Calculated properties

We ran r²SCAN on CaY₂Ag₃ (P4/mmm) and found that its absorptive part of the interband relative permittivity at 0.5 eV is 64, its absorptive part of the interband relative permittivity at 0.75 eV is 43, its absorptive part of the interband relative permittivity at 1 eV is 17, its absorptive part of the interband relative permittivity at 1.25 eV is 9.6, its absorptive part of the interband relative permittivity at 1.5 eV is 6.0 and its absorptive part of the interband relative permittivity at 2 eV is 4.5.
We ran r²SCAN on BaSr₂Ga₂Ge₂ (Immm) and found that its nearest-neighbour spacing d(Ga–Ga) is 2.50 Å, its dNN(Ga–Ge) is 2.57 Å, its dNN(Sr–Ga) is 3.34 Å and its dNN(Ba–Ga) is 3.50 Å.
We ran r²SCAN on La4CO2S (P2/m) and found that its mean atoms-in-molecules (AIM) basin volume for La is 21.4 Å^3, its mean atoms-in-molecules (AIM) basin volume for C is 20.5 Å^3, its mean atoms-in-molecules (AIM) basin volume for O is 15.1 Å^3 and its mean atoms-in-molecules (AIM) basin volume for S is 24.9 Å^3.
We ran r2SCAN+rVV10 on C₁₂H₁₉BiN₂O₄S (Pc) and found that its dNN(H–C) is 1.08 Å, its nearest-neighbour spacing d(C–C) is 1.39 Å, its dNN(O–S) is 1.46 Å, its dNN(N–C) is 1.47 Å and its dNN(Bi–C) is 2.21 Å.
We ran r²SCAN on Li₄Ra₃P₄ (Immm) and found that its Vzz at the Li nucleus is 0.161 ×10²¹ V/m², its (Vxx − Vyy)/Vzz at the Li site is 0.11, its modulus of the lithium nuclear quadrupole coupling e²Qq/h is 0.156 MHz and its Li NQR frequency ν_NQR (highest line) is 0.078 MHz.
When CsLiZnTe₂ (I-4m2) is calculated with r2SCAN+rVV10 shifted to the HSE06 gap, the RI (long-wavelength limit) is 2.38, the ε_inf is 5.69, the refractive index at a wavelength of 589 nm is 2.58, the long-wavelength birefringence is 0.051, the optical anisotropy Δn (589 nm) is 0.079 and the direct absorption edge (α = 1 μm⁻¹) is 2.57 eV.
We ran r²SCAN on Ca2Rh12Si7 (P-6) and found that its R at λ = 450 nm is 53 %, its R at λ = 550 nm is 54 %, its R at λ = 633 nm is 57 % and its R at λ = 650 nm is 56 %.
When RbPuSbO6 (Imma) is calculated with r²SCAN, the average Rb Bader charge is 0.92 e, the average Pu Bader charge is 2.73 e, the average Sb Bader charge is 3.11 e and the average O Bader charge is -1.13 e.
When CsMgScBr₆ (P312) is calculated with r2SCAN+rVV10, the E_f is -1.89 eV per atom.
We ran HSE06 on PbBiO₂(NO₃) (Cm) and found that its calculated energy gap is 3.23 eV.
We ran r2SCAN+rVV10 on SrIn₂SnBr₆ (R3) and found that its E_f is -1.20 eV per atom.
When CsLaSnBr6 (P312) is calculated with r2SCAN+rVV10, the average Cs Bader charge is 0.87 e, the average La Bader charge is 2.01 e, the average Sn Bader charge is 1.22 e and the average Br Bader charge is -0.68 e.
When RuAsSe (P2₁) is calculated with r²SCAN, the ΔE_hull is 33 meV/atom, the atomization energy per atom is 4.41 eV per atom and the theoretical density is 7.96 g/cm³. Measurements on RuAsSe (arsenopyrite type, P21/c) find a density of 8.11 g/cm³ (298 K, X-ray density).
We ran r2SCAN+rVV10 shifted to the HSE06 gap on hexagonal Na₃Sb (P6₃/mmc) and found that its RI (long-wavelength limit) is 2.75, its ε_inf is 7.55, its refractive index at a wavelength of 589 nm is 3.43, its long-wavelength birefringence is 0.017, its optical anisotropy Δn (589 nm) is 0.143 and its direct absorption edge (α = 1 μm⁻¹) is 1.12 eV.
When NbIr₃ (P6₃/mmc) is calculated with r²SCAN, the absorptive part of the interband relative permittivity at 0.5 eV is 33, the absorptive part of the interband relative permittivity at 0.75 eV is 26, the absorptive part of the interband relative permittivity at 1 eV is 26, the absorptive part of the interband relative permittivity at 1.25 eV is 20, the absorptive part of the interband relative permittivity at 1.5 eV is 26 and the absorptive part of the interband relative permittivity at 2 eV is 30.
When K₂Al₂Sb₂O₇ (P-3m1) is calculated with r²SCAN, the band-gap shift per unit pressure is -55.4 meV/GPa, the calculated band gap volume deformation potential is 2.47 eV, the calculated volume deformation potential of the minimum direct band gap is 1.23 eV and the bulk modulus under hydrostatic loading is 44.6 GPa.
We ran r2SCAN+U on La₂Fe₂O₇ (Fd-3m) and found that its O 2p electron count per atom (filled states) is 4.8 and its barycentre of the filled part of the O 2p band referenced to the Fermi energy is -2.44 eV.
When Er₂Pd₂Pb (P4/mbm) is calculated with r²SCAN, the average Er Bader charge is 1.60 e, the average Pd Bader charge is -1.28 e and the average Pb Bader charge is -0.64 e.
When cinnabar-type HgSe is calculated with r2SCAN+rVV10, the B/G ratio is 1.81, the longitudinal wave speed cL is 2.24 km/s, the transverse sound velocity is 1.26 km/s, the average acoustic velocity is 1.40 km/s, the Debye temperature θD is 141 K and the theoretical minimum κL is 0.30 W/m·K. Measurements on HgSe (F-43m) find a Debye temperature of 151 K (from elastic constants, 10 MHz pulse-echo elastic constants).
When Sc₆Rh₅Au (Cmmm) is calculated with r²SCAN, the small-sphere absorption in water over the 400–700 nm range is 23 μm²/μm³ and the small-sphere absorption in water over the 700–1350 nm range is 6.5 μm²/μm³.
When Cs3KSe2 (P-4m2) is calculated with r2SCAN+rVV10 shifted to the HSE06 gap, the RI at 589 nm (polarization ⊥ c) is 1.97 and the refractive index along the c axis at 589 nm is 1.98.
We ran r2SCAN+rVV10 shifted to the HSE06 gap on C13H18ClNO2S (P-1) and found that its refractive index n at 51° from [100] (λ = 589 nm) is 1.61, its refractive index at 589 nm for light polarized at 34° to b is 1.76 and its refractive index n at 41° from [100] (λ = 589 nm) is 1.81.
When BiCr₂TiO₈ (Cmmm) is calculated with r2SCAN+U, the R at λ = 450 nm is 22 %, the R at λ = 550 nm is 21 %, the R at λ = 633 nm is 23 % and the R at λ = 650 nm is 23 %.
We ran r2SCAN+U on BaMg₃₀CrO₃₂ (P4/mmm) and found that its calculated energy gap is 1.53 eV.